First-principles data

Formula  Symmetry  Case  Functional  Remark  Result  lab value
Pt2CaO5  Cmcm  -  HSE06  -  volume 12 Å³ per atom  -
CoMg2H6  P6_3mc  -  r²SCAN, for the best-conducting or the mean polarisation  above a zero of ε1 at 1.42 eV that is too damped to count  energy of the lowest plasmon for the best-conducting or the mean polarisation 2.19 eV  -
MgAl4Ti5N10  P3m1  (01-13) surface  r²SCAN  -  surface energy 2.0 J/m²  -
Bi12PbO20  I23  -  DD-RSH-CAM with spin-orbit coupling  -  theoretical band gap 3.8 eV  -
Mn6TeO12  R-3  temperature: 300  r²SCAN  without scattering by spins  lattice thermal conductivity in its best direction at 300 K by the Boltzmann equation in r2SCAN 6.43 W/(m K); mean lattice thermal conductivity with one isotope of each element at 300 K by the Boltzmann equation in r2SCAN 5.60 W/(m K); lattice thermal conductivity along a at 300 K by the Boltzmann equation in r2SCAN 6.43 W/(m K); lattice thermal conductivity along b at 300 K by the Boltzmann equation in r2SCAN 6.43 W/(m K); lattice thermal conductivity along c at 300 K by the Boltzmann equation in r2SCAN 3.91 W/(m K)  -
Co4Mn2GeSi  R-3m  -  PBEsol  -  mean spin polarisation of a current that phonons alone scatter 100 %; largest spin polarisation along any direction of a current that phonons alone scatter 100 %; size of the mean spin polarisation of a current that phonons alone scatter 100 %; phonon-limited resistivity at 300 K along the best direction 11.16 μΩ cm  -
PbLuBi3Si3O13  P63  -  r²SCAN  -  shear modulus 51 GPa; Young's modulus 127 GPa  -
trifluorosulfonium tetrafluoroborate  Cmc2_1  -  r²SCAN+rVV10  -  volume 15 Å³ per atom  (SF3)(BF4) (Pnma): volume = 13.77 Å³/atom (diffraction)
chalcopyrite BeGeP2  -  -  HSE06  -  theoretical least direct gap 1.92 eV  -
Al5ZrHfSi (0 1 1) surface  Pmm2  -  r²SCAN  -  surface energy 1.7 J/m²  -
NbSi2P4  R3m  spin-orbit: if heavy  r²SCAN  -  logarithmic mean energy of the phonons that couple in r2SCAN, with any correction for spin-orbit coupling 11.4 meV; London penetration depth without defects in r2SCAN, with any correction for spin-orbit coupling 154 nm; coherence length without defects in r2SCAN, with any correction for spin-orbit coupling 13 nm; spread of the superconducting gap over the Fermi surface in r2SCAN, with any correction for spin-orbit coupling 83 %; product of λ and the phonons' mean square energy in r2SCAN, with any correction for spin-orbit coupling 433 meV²  -
Na3Mg6AlP6O24  R-3c  -  r²SCAN  without LO-TO splitting  highest zone-center phonon 1147 cm⁻¹  -
Zr6Hf5PtS24  P-31m  temperature: 300  r²SCAN+rVV10  -  lattice thermal conductivity in its best direction at 300 K by the Boltzmann equation in r2SCAN 4.36 W/(m K); mean lattice thermal conductivity with one isotope of each element at 300 K by the Boltzmann equation in r2SCAN 3.55 W/(m K); share of the heat-carrying phonons' scattering that is by four-phonon collisions at 300 K by the Boltzmann equation in r2SCAN 7.4 %; free path beyond which half of the heat is carried at 300 K by the Boltzmann equation in r2SCAN 101.7 nm; lattice thermal conductivity along a at 300 K by the Boltzmann equation in r2SCAN 4.36 W/(m K); lattice thermal conductivity along b at 300 K by the Boltzmann equation in r2SCAN 4.36 W/(m K)  -
SrGe2O5  P-1  -  r²SCAN  -  bulk modulus 122 GPa  -
MoAs2Te2 (11-22) surface  P6_3/mmc  -  r²SCAN+rVV10  -  surface energy 0.9 J/m²  -
Zn3AgMg6  P6_3mc  -  r²SCAN  -  bulk modulus 54 GPa  -